Calculated properties

Pd3In2Sn3 in R-3m, at 10 GPa; r²SCAN; volume change -9.308 %
C7H5IO2 in No. 4, at 3 GPa; rVV10; lowest ω_opt(Γ) (< 0 if imaginary) 39.58 cm⁻¹
Ni2TaCd in No. 123; mBEEF; mean atomic volume 14.7 Å3/atom
NiIrFeNb in No. 47; PET-OMat-S (machine-learned potential); mean atomic volume 13.6 Å3/atom
Al3Fe2 in No. 164; GGA-PBEsol (remark: not the ground state); near-Fermi-level density of states (DOS, window half-width ≈ 0.2 eV) 0.882 states/eV per atom; spin polarization near the Fermi level -53.58 %; polycrystalline shear modulus in the Voigt-Reuss-Hill approximation 58.33 GPa; Hill Young's modulus EH 150.6 GPa; single-crystal elastic constant C11 202.1 GPa; single-crystal elastic constant C12 115.6 GPa
V2W2STe7 in No. 156, -1% biaxial strain in the (0001) plane; rev-vdW-DF2; magnetization M 0.14 μB/atom
scheelite-type NaO4I in I41/a; DFT-LDA; mean atomic volume 13.0 Å3/atom [observed: volume = 14.18 Å³/atom (diffraction)]
VPt2S6 in R-3, spins alternating (0001) planes; HSE (remark: doubtful: the run may have ended in a false, metastable or unconverged electronic or spin state); computed bandgap energy 0.00 eV
CS2 (carbon disulfide) in No. 136, +0.75% biaxial strain in the (001) plane; HSE06+D3; CBM effective mass 1.52 m_0
GaVO2 in No. 166; HSE; computed bandgap energy 0.00 eV
O (oxygen) in No. 139; r²SCAN+D3(BJ); lattice parameter a 2.350 angstrom; c-axis length 7.584 angstrom; density ρ 2.538 g/cc; mean nearest-neighbor separation 1.202 angstrom [observed: O2 (γ, Pm-3n): density = 1.34 g/cm³ (crystallographic)]
Zr2I5Br in No. 38, on the lattice of Zr2I5Cl; rVV10; Poisson's ratio (Voigt–Reuss–Hill average) 0.241
Pb8Cd2Se3STe6 in No. 6; GGA-PBEsol (remark: doubtful: the cells may differ in a second way, such as a distortion that only some of them made, so their differences needn't come from the stated change); heat of formation -0.32 eV/atom
NbFeLaBaO6 in No. 8; GGA-PBEsol; heat of formation -2.75 eV/atom
PdBa2F6 in No. 139; DFT-LDA (remark: doubtful: a missing or small moment may come from starting with too little spin, or none); computed bandgap energy 0.00 eV
pyrochlore calcium pyrotantalate, +1% uniaxial strain along [110]; GGA-PBEsol; harmonic average of the effective mass of holes over crystal directions 1.595 m_0; ΔE vs. the undeformed cell 0.936 meV/atom; uniaxial normal stress (compression negative) 2.524 GPa
Mo2N (dimolybdenum nitride) in No. 141, +0.8% uniaxial strain along [110]; r²SCAN; near-Fermi-level density of states (DOS, window half-width ≈ 0.2 eV) 0.667 states/eV per atom; ΔE vs. the undeformed cell 0.917 meV/atom; uniaxial normal stress (compression negative) 3.181 GPa
Sb2S2Se in R-3m; DFT-LDA (remark: doubtful: it relaxed to a cell whose proportions differ from the given one's by over 8%); K0 52 GPa
AuCl3 in P21/c, +3% biaxial strain in the (001) plane; MACE-MPA-0+D3(BJ) (machine-learned potential); mean atomic volume 27.5 Å3/atom [observed: unstrained AuCl3 (P21/c): volume = 26.81 Å³/atom (diffraction)]
C16H6N4O4 in P21, at 1.5 GPa; HSE06+D3(BJ); lowest ω_opt(Γ) (< 0 if imaginary) 31.49 cm⁻¹
Ga6Ni5Mn in No. 71, -2% biaxial strain in the (001) plane; HSE (remark: not the ground state; doubtful: it relaxed to a cell whose proportions differ from the given one's by over 8%); computed bandgap energy 0.00 eV
Hg3ZnS2Se2 in P3m1; MACE-MPA-0 (machine-learned potential); K0 44 GPa
GaCoSc3 in No. 194; r²SCAN; density ρ 4.462 g/cc; mean nearest-neighbor separation 2.572 angstrom; lattice parameter a 6.862 angstrom; c-axis length 4.809 angstrom; average of the 12 shortest interatomic distances from the Ga site 3.216 angstrom
Al2NP in Cm; DFT-LDA; mean atomic volume 14.5 Å3/atom